With r2SCAN+rVV10, we obtain for BaPd3S4 in Pm-3n, No. 223 a mean atomic volume of 19.9 A^3/atom. With DFT (r2SCAN), we obtain for BaIr2O6 in R3 a mean atomic volume of 15.5 A^3/atom. Calculations on Lu2MgS4 in Fd-3m with DFT (r2SCAN) yield a mean atomic volume of 23.4 A^3/atom. In experiments on it, the volume is 23.44 Å³/atom (diffraction). Calculations on RhAs in Pnma with r2SCAN+rVV10 yield a mean atomic volume of 15.4 A^3/atom. As measured, it has a volume of 15.09 Å³/atom (diffraction).